First-principles data

According to GGA-PBE, TaW₂N₃ in P6̄m2 has a formation energy of -0.40 eV per atom.

At the PBE0@PBE level, the (112̄0) surface plane of LiBC in P6₃/mmc (4.1 Å film) shows a computed band gap of 1.59 eV.

According to GGA-PBE, CdHg₃Se₂Te₂ in Cmm2 has a lattice constant a of 9.121 Å, a lattice constant b of 9.126 Å and a lattice constant c of 6.458 Å.

According to MACE-MPA-0 (machine-learned potential), Sb incorporated on the Zr sublattice (site 1 of 2) in Zr₃GeO₈ in Cmmm (1 in 12) has a substitution energy of 5.28 eV.

According to GGA-PBEsol, Mn incorporated on the Si sublattice in Ge₄Si in I4̄m2 (1 in 6) has a substitution energy of 1.96 eV.

According to PET-MAD-S 1.6 (machine-learned potential), Ge8S4Te3Se in Cm (remark: doubtful: it includes the strain energy of another functional's geometry) has an energy of mixing from Ge2SSe and Ge2STe in the Pmn21 structure of 3.527 meV/atom.

At the RPBE level, the (010) surface plane of Ga₃P₂Sb in Imm2 (6.1 Å film) shows a work function of 4.41 eV.

According to r2SCAN+D3(BJ), vulcanite CuTe in Pmmn has a lattice constant a of 3.236 Å, a lattice constant b of 3.961 Å and a lattice constant c of 7.013 Å. Experiment gives it a = 3.155, b = 4.092, c = 6.956 Å (diffraction, on the paper's own axes).

According to GGA-PBE, the (0001) surface of hcp Ru in P63/mmc (10.6 Å film) (remark: doubtful: it includes the strain energy of another functional's geometry) has a surface energy of 2.65 J/m².

According to MACE-MPA-0 (machine-learned potential), CuPt-ordered GaAlAs₂ has a volume of 23.5 Å³ per atom.

According to GGA-PBEsol, a film with its surfaces parallel to the (110) planes of FePt (about 8 Å thick, with Ni for the outermost Fe) has a work function of 5.17 eV.

At the vdW-DF-cx level, a neutral Zr vacancy in C15 ZrMo2 in Fd-3m (24-atom cell, Mo-rich) (remark: doubtful: it includes the strain energy of another functional's geometry) shows a formation energy of 5.50 eV.